1. Y$_3$TaO$_7$ (#63), (010) biaxial strain, ε = -3%: GLLB-SC computed E$_g$ (direct) 5.778 eV
2. SrPb2SnTe3S (Pm), +2% uniaxial strain along [100], other dimensions held: HSE06 computed E$_g$ (direct) 1.356 eV, directional harmonic mean hole mass ⟨1/m$_h$*⟩⁻¹ 0.165 mₑ, total energy per atom referenced to zero strain 2.209 meV/atom, uniaxial stress (tension positive) 1.039 GPa
3. Fr$_2$TiH$_6$ (#164): LDA computed E$_g$ (direct) 0.967 eV
4. Ag$_2$HfSO$_6$ (#146): LDA computed E$_g$ (direct) 0.795 eV
5. B$_6$PAs$_3$Sb$_2$ (#156): HSE06 computed E$_g$ (direct) 1.850 eV
6. C$_5$FeO$_5$ (#15), under 0.5 GPa pressure: HSE06+D3 computed E$_g$ (direct) 4.895 eV
7. Rb$_2$ZnHgF$_6$ (#225): LDA computed E$_g$ (direct) 1.514 eV
8. In$_3$Al$_2$As$_2$Sb$_3$ (#160): r2SCANh computed E$_g$ (direct) 0.300 eV
9. MgCdZn$_4$O$_6$ (#143), (0001) biaxial strain, ε = -1.5%: GW (G₀W₀@r2SCAN) computed E$_g$ (direct) 2.508 eV
10. Cd2MgSSe2 (P-3m1): HSE06 computed E$_g$ (direct) 2.050 eV
11. BaCu$_2$SiSe$_4$ (#23), +1.6% strain along the [100] axis, no transverse cell relaxation: HSE06 computed E$_g$ (direct) 1.777 eV, total energy per atom referenced to zero strain 1.343 meV/atom, uniaxial stress (tension positive) 1.454 GPa [measured: unstrained BaCu2SiSe4 (P3221): band gap = 2.62 eV (powder)]
12. C3H12BN (R3m), at 3 GPa: HSE06+D3 computed E$_g$ (direct) 8.250 eV, directional harmonic mean hole mass ⟨1/m$_h$*⟩⁻¹ 2.441 mₑ
13. Pb$_3$CdSSe$_3$ (#44), uniaxial strain ε = +1% along [100]: M06-SX computed E$_g$ (direct) 1.715 eV
14. BiTaO4 (P2/c): HSE06 computed E$_g$ (direct) 3.918 eV, directional harmonic mean hole mass ⟨1/m$_h$*⟩⁻¹ 0.802 mₑ [measured: BiTaO4 (P-1): band gap = 3.06 eV (powder, UV-vis diffuse reflectance)]
15. lithium aluminum diselenide (#122): evGW@r2SCAN computed E$_g$ (direct) 4.809 eV [measured: LiAlSe2 (Pna21): band gap = 3.6 eV (powder, optical band gap)]
16. C$_4$H$_6$O$_2$ (#43), under 8 GPa pressure: HSE06+D3 computed E$_g$ (direct) 6.154 eV
17. CdSiP2 (I-42d), -0.75% biaxial strain in the (001) plane: HSE06 computed E$_g$ (direct) 2.091 eV, directional harmonic mean hole mass ⟨1/m$_h$*⟩⁻¹ 0.309 mₑ, total energy per atom referenced to zero strain 0.825 meV/atom, mean in-plane normal stress in the tension-positive convention -0.837 GPa [measured: unstrained CdSiP2 (chalcopyrite, I-42d): smallest direct gap = 2.65 eV (293 K, thermoreflectance), hole mass = 0.7 m_e]
18. wurtzite indium monoarsenide: HSE06 computed E$_g$ (direct) 0.192 eV [measured: InAs (wurtzite, P63mc): band gap = 0.48 eV (nanostructure, 10 K, polarized photocurrent spectroscopy)]
19. Ca$_2$H$_3$Br (#164), uniaxial strain ε = +0.8% along [0001]: LDA computed E$_g$ (direct) 1.556 eV
20. In$_4$BNP$_4$ (#160), uniaxial strain ε = -3.6% along [0001]: HSE06 computed E$_g$ (direct) 0.445 eV
21. C4H8N3O4P (P1): HSE06+D3 computed E$_g$ (direct) 4.693 eV
22. Cu$_2$HgGeSeTe$_3$ (#8), (001) biaxial strain, ε = +2.4%: HSE06 (remark: doubtful) computed E$_g$ (direct) 0.255 eV
23. orthorhombic dibismuth triselenide, uniaxial strain ε = -1.5% along [010]: HSE06 computed E$_g$ (direct) 1.555 eV [measured: unstrained Bi2Se3 (trigonal layered, R-3m): band gap = 0.2 eV (optical measurement)]
24. C6H4S4 (P21/c), at 6 GPa: HSE06+D3(BJ) computed E$_g$ (direct) 1.559 eV, directional harmonic mean hole mass ⟨1/m$_h$*⟩⁻¹ 1.361 mₑ